DFT results

According to HSE, tetragonal W₂LuRbO₈ [I4̄, #82] has an atomic volume of 14.1 Å3/atom. At the r²SCAN level, MnNiGa [P-62m] shows a theoretical band gap Eg of 0.00 eV. Experimentally, GaLi5Se4 (monoclinic Li5GaS4-type, P21/m) has a band gap of 3.2 eV (powder, diffuse reflectance spectroscopy). At the HSEsol level, tetragonal GaLi₅Se₄ [I4̄2m, #121] shows a theoretical band gap Eg of 3.73 eV. According to r²SCAN, orthorhombic SnSrO₃ [Pnma, #62] has a magnetic moment of 0.00 Bohr magnetons per atom. At the r²SCAN level, Li2FeSiO4 [Pmn21] shows a magnetic moment of 0.00 Bohr magnetons per atom. At the HSEsol level, orthorhombic ordered NaBeAs₀.₅P₀.₅ [Pmma, #51] shows a theoretical band gap Eg of 2.00 eV. According to HSE, CsCu2I2Br [Cmcm] has a theoretical band gap Eg of 3.47 eV. According to GGA-PBE, triclinic B₇PO₁₂ [P1, #1] has a crystal density of 0.77 g cm⁻³ and a cohesion energy of 6.51 eV/atom. At the r2SCAN+U level, orthorhombic CoNaO₂ [Pna2₁, #33] shows a max. atomic moment of 2.74 Bohr magnetons, a saturation magnetisation μ_0M_s of 0.00 T and a FM stabilisation energy against the most favourable competing order of -180 meV per magnetic atom. Measurements on FeNaF3 (Pnma) find an ordered moment of 4.242 μB (for Fe, powder neutron diffraction). At the GGA-PBE level, rhombohedral FeNaF₃ [R3̄, #148] shows a max. atomic moment of 3.32 Bohr magnetons, a saturation magnetisation μ_0M_s of 0.00 T and a FM stabilisation energy against the most favourable competing order of -3 meV per magnetic atom. According to r2SCAN+rVV10, orthorhombic RbGeI₃ [P2₁2₁2₁, #19] has an elastic shear modulus of 8 GPa and a Young's modulus E of 20 GPa. At the GGA-PBE level, triclinic Re₂MoTe₄ [P1̄, #2] shows an atomic volume of 26.0 Å3/atom.